Simulation summary

We ran PBEsol on Nb$_5$Ga$_3$ (I4/mcm) and found that its atomic volume is 16.4 Å³/atom. In the lab, it shows a volume of 16.78 Å³/atom (diffraction).
We ran r²SCAN+rVV10 on MgBr$_2$ (P$\bar{3}$m1) and found that its atomic volume is 26.5 Å³/atom.
When Rh$_3$Be$_2$Ge (P$\bar{3}$m1) is calculated with r2SCAN, the atomic volume is 11.7 Å³/atom.
We ran r2SCAN on ZrCd3 (Pm-3m) and found that its atomic volume is 21.1 Å³/atom. As measured, ZrCd3 (P4/mmm) has a volume of 20.99 Å³/atom (diffraction).
When ordered W$_{0.5}$Mo$_{0.5}$O$_3$ (P2$_1$/m) (spin polarisation off) is calculated with r²SCAN+rVV10, the atomic volume is 13.5 Å³/atom.
We ran r2SCAN on NaCaHoH6 (P-6) and found that its atomic volume is 11.1 Å³/atom.
We ran r2SCAN on K2MgSiTe4 (I-42m) and found that its atomic volume is 33.4 Å³/atom.
When Na$_3$Y$_8$Ir$_9$ (P4/mmm) is calculated with r²SCAN+rVV10, the atomic volume is 20.9 Å³/atom.
We ran PBE on Ba2AuGe (Amm2) and found that its atomic volume is 34.2 Å³/atom.
We ran r²SCAN+rVV10 on SnRu$_6$Mo$_{12}$Se$_{24}$ (P$\bar{1}$) and found that its atomic volume is 21.1 Å³/atom.
When Ca$_4$RhAu$_{15}$Pb$_4$ (R3m) is calculated with r2SCAN, the atomic volume is 20.9 Å³/atom.
We ran r2SCAN on RbPmF4 (P4/mmm) and found that its atomic volume is 17.2 Å³/atom.